Calculated properties

thortveitite-type yttrium disilicate (+1.5% isotropic strain within the (100) plane) was studied in r²SCAN, where its static ε_r equals 9. Within GGA-PBEsol, I6In2RbSc (space group #146) is found to have a static ε_r of 12. Within GGA-PBEsol, BiCsF6K2 (space group #146) (at 1.5 GPa) is found to have a static ε_r of 6. F2SeTeY2 (space group #12) was studied in GGA-PBEsol (remark: doubtful), where its static ε_r equals 20. Within GGA-PBEsol, gallium(II) sulfide (GaS) (space group #58) (under uniaxial strain of +1% in the [100] direction) is found to have a static ε_r of 11. As measured, unstrained GaS (P63/mmc) has a static permittivity of 8.63 (average over crystal directions). Ca3GeO5 (space group #215) was studied in GGA-PBEsol, where its static ε_r equals 12. Within GGA-PBEsol, MgSe4Zn3 (space group #25) is found to have a static ε_r of 9. AlLuNb2O8 (space group #8) (keeping the LuGaNb2O8 lattice) was studied in GGA-PBEsol, where its static ε_r equals 18. Within GGA-PBEsol, O6Sc3Y (space group #148) is found to have a static ε_r of 18. Within GGA-PBEsol, Li3NaO4Sr2 (space group #8) is found to have a static ε_r of 13. Within r2SCAN+D3(BJ)-ATM, CsLi2RbTe2 (space group #99) (keeping the CsRbLi2Se2 lattice) is found to have a static ε_r of 7. Within GGA-PBEsol, Cs2PdTe2 (space group #71) (remark: doubtful) is found to have a static ε_r of 11. Within r²SCAN, GaInLi2Se4 (space group #82) (at 4.5 GPa) is found to have a static ε_r of 8. F8MgSrZn2 (space group #65) (+1.6% isotropic strain within the (001) plane) was studied in GGA-PBEsol, where its static ε_r equals 10. Ba3In2O6 (space group #139) was studied in r²SCAN, where its static ε_r equals 22. Within GGA-PBEsol, cubic zirconia is found to have a static ε_r of 41. As measured, it has a static permittivity of 29.3 (cubic).